Computed values

Task: estimate the PET-OMat-S (machine-learned potential) result for Ti6PdPt (space group Pm-3) (+1.5% biaxial strain in the (110) plane) (remark: without LO-TO splitting).
Answer: highest phonon wavenumber at q = 0 (without LO–TO splitting) 314 1/cm

Task: estimate the r2SCAN+D4 result for LiThNSe (space group R-3m) (remark: without LO-TO splitting).
Answer: highest phonon wavenumber at q = 0 (without LO–TO splitting) 568 1/cm

Task: estimate the DFT-PBEsol result for Ba2SrNP (space group P4/mmm) (remark: without LO-TO splitting).
Answer: highest phonon wavenumber at q = 0 (without LO–TO splitting) 176 1/cm

Q: What does MACE-MPA-0 (machine-learned potential) give for Cd3SbClI2 (space group Pm) (remark: without LO-TO splitting)?
A: The highest phonon wavenumber at q = 0 (without LO–TO splitting) is 168 1/cm.

Q: What does DFT-r2SCAN give for FeRh2In intermetallic (space group P4/mmm) (under an applied pressure of 9 GPa) (remark: without LO-TO splitting)?
A: The highest phonon wavenumber at q = 0 (without LO–TO splitting) is 264 1/cm.

Q: What does PET-MAD-S 1.6 (machine-learned potential) give for tantalum germanide (TaGe2) (space group P6_422) (cell parameters taken from TaSi2) (remark: without LO-TO splitting)?
A: The highest phonon wavenumber at q = 0 (without LO–TO splitting) is 294 1/cm.

Q: What does DFT-PBEsol give for Sn4SiGe5 (space group Cm) (remark: without LO-TO splitting)?
A: The highest phonon wavenumber at q = 0 (without LO–TO splitting) is 361 1/cm.

Q: What does BEEF-vdW give for LiPd2Sn intermetallic (space group Fm-3m) (remark: doubtful: the result may have an error that comes from the set-up or the analysis; without LO-TO splitting)?
A: The highest phonon wavenumber at q = 0 (without LO–TO splitting) is 390 1/cm.

Task: estimate the DFT-r2SCAN result for SrAg2SiSSe3 (space group P1) (remark: without LO-TO splitting).
Answer: highest phonon wavenumber at q = 0 (without LO–TO splitting) 494 1/cm

Q: What does DFT-PBEsol give for Ti4TaV3Mn2 intermetallic (space group Amm2) (under uniaxial strain of +3% in the [100] direction, other dimensions fixed) (remark: without LO-TO splitting)?
A: The highest phonon wavenumber at q = 0 (without LO–TO splitting) is 304 1/cm.

Q: What does rev-vdW-DF2 give for GaAl3P3Sb (space group P3m1) (remark: without LO-TO splitting)?
A: The highest phonon wavenumber at q = 0 (without LO–TO splitting) is 432 1/cm.

Task: estimate the DFT-PBEsol result for zirconium molybdenum boride (Zr2MoB6) (space group P6/mmm) (remark: without LO-TO splitting).
Answer: highest phonon wavenumber at q = 0 (without LO–TO splitting) 870 1/cm

Q: What does DFT-HSE06 give for Hf2VN3 (space group Immm) (remark: without LO-TO splitting)?
A: The highest phonon wavenumber at q = 0 (without LO–TO splitting) is 584 1/cm.

Task: estimate the DFT-r2SCAN result for lanthanum cobalt nickel phosphide (LaCoNiP2) (space group I-4m2) (under biaxial strain of -1% in the (001) plane) (remark: without LO-TO splitting).
Answer: highest phonon wavenumber at q = 0 (without LO–TO splitting) 365 1/cm

Task: estimate the SevenNet-0+D3(BJ) (machine-learned potential) result for barium gallium oxide (BaGa2O4) (space group P2_1) (remark: without LO-TO splitting).
Answer: highest phonon wavenumber at q = 0 (without LO–TO splitting) 743 1/cm

Q: What does DFT-r2SCAN give for strontium lutetium iron oxide (Sr2LuFeO6) (space group Fm-3m) (remark: not the ground state; without LO-TO splitting)?
A: The highest phonon wavenumber at q = 0 (without LO–TO splitting) is 776 1/cm.

Q: What does PET-OMat-S (machine-learned potential) give for vanadium iron fluoride (VFeF6) (space group R-3) (remark: without LO-TO splitting)?
A: The highest phonon wavenumber at q = 0 (without LO–TO splitting) is 602 1/cm.

Q: What does DFT (LDA) give for SnAs2Te4 (space group R-3m) (remark: without LO-TO splitting)?
A: The highest phonon wavenumber at q = 0 (without LO–TO splitting) is 187 1/cm.

Q: What does PET-OMAD-S (machine-learned potential) give for calcium yttrium selenide (CaYSe2) (space group P4/mmm) (remark: without LO-TO splitting)?
A: The highest phonon wavenumber at q = 0 (without LO–TO splitting) is 234 1/cm.

Task: estimate the DFT-r2SCAN result for scandium cobalt silicide (ScCoSi) (space group P4/nmm) (remark: without LO-TO splitting).
Answer: highest phonon wavenumber at q = 0 (without LO–TO splitting) 393 1/cm

Q: What does DFT-r2SCAN give for GeO2 (space group I4/m) (remark: without LO-TO splitting)?
A: The highest phonon wavenumber at q = 0 (without LO–TO splitting) is 836 1/cm.
In the lab, GeO2 (rutile-type, P42/mnm) shows a highest zone-centre phonon of 873 cm⁻¹ (300 K, micro-Raman spectroscopy).

Task: estimate the vdW-DF2 result for Cs3SO4H (space group P-43m) (remark: without LO-TO splitting).
Answer: highest phonon wavenumber at q = 0 (without LO–TO splitting) 925 1/cm

Q: What does PET-OMat-S (machine-learned potential) give for cadmium manganese sulfide (Cd2MnS3) (space group P6_3mc) ((11-20) in-plane biaxial strain of +3%, no out-of-plane cell relaxation) (remark: not the ground state; without LO-TO splitting)?
A: The highest phonon wavenumber at q = 0 (without LO–TO splitting) is 285 1/cm.

Q: What does DFT-PBEsol give for trigonal BaSi2 (space group P-3m1) (under biaxial strain of -0.75% in the (10-10) plane) (remark: without LO-TO splitting)?
A: The highest phonon wavenumber at q = 0 (without LO–TO splitting) is 425 1/cm.
In experiments on BaSi2 (orthorhombic, Pnma), the highest zone-centre phonon is 486 cm⁻¹ (film, Raman microscopy).

Task: estimate the DFT (LDA) result for cubic perovskite BaZrO3 (shear strain of +4.5% between the [110] and [001] directions) (remark: without LO-TO splitting).
Answer: highest phonon wavenumber at q = 0 (without LO–TO splitting) 544 1/cm
Experiment gives unstrained BaZrO3 (cubic perovskite, Pm-3m) a highest zone-centre phonon of 516 cm⁻¹ (single crystal, infrared reflectivity with Kramers-Kronig analysis).

Task: estimate the DFT-HSE06 result for TaP (space group P-62m) (remark: without LO-TO splitting).
Answer: highest phonon wavenumber at q = 0 (without LO–TO splitting) 430 1/cm
In the lab, TaP (non-centrosymmetric body-centred tetragonal (NbAs type), I41md) shows a highest zone-centre phonon of 410.9 cm⁻¹ (single crystal, 300 K, polarized micro-Raman).

Q: What does MACE-MPA-0 (machine-learned potential) give for Ge5Si3 (space group Pm) (under biaxial strain of +1.2% in the (001) plane) (remark: without LO-TO splitting)?
A: The highest phonon wavenumber at q = 0 (without LO–TO splitting) is 325 1/cm.

Task: estimate the DFT-r2SCAN result for lutetium scandium oxide (LuSc3O6) (space group R3) (remark: without LO-TO splitting).
Answer: highest phonon wavenumber at q = 0 (without LO–TO splitting) 644 1/cm

Task: estimate the PET-OMat-S (machine-learned potential) result for InBSb2 (space group P-4m2) (remark: without LO-TO splitting).
Answer: highest phonon wavenumber at q = 0 (without LO–TO splitting) 483 1/cm

Task: estimate the DFT-PBEsol result for Ca2MgPd2 intermetallic (space group Immm) (under biaxial strain of +1.6% in the (001) plane) (remark: without LO-TO splitting).
Answer: highest phonon wavenumber at q = 0 (without LO–TO splitting) 268 1/cm

Q: What does DFT-HSE06 give for CaCuSn intermetallic (space group P4/nmm) (remark: without LO-TO splitting)?
A: The highest phonon wavenumber at q = 0 (without LO–TO splitting) is 191 1/cm.

Task: estimate the DFT-HSE06 result for Mo2N (space group R-3m) (remark: without LO-TO splitting).
Answer: highest phonon wavenumber at q = 0 (without LO–TO splitting) 665 1/cm